CsFe$_3$O$_4$ (space group I-42d) | r2SCAN+U | V/N 21.3 Å3/atom
Ag$_2$CO$_3$ (silver(I) carbonate) (space group P3) | PBE+D3 | V/N 13.1 Å3/atom [experiment: Ag2CO3 (P21/m): volume 12.57 Å³/atom (diffraction)]
rutile-type manganese difluoride | r2SCAN+rVV10 | V/N 12.9 Å3/atom [experiment: volume 13.11 Å³/atom (diffraction)]
U$_5$C$_2$S$_2$ (space group R-3m) | r2SCAN | V/N 18.4 Å3/atom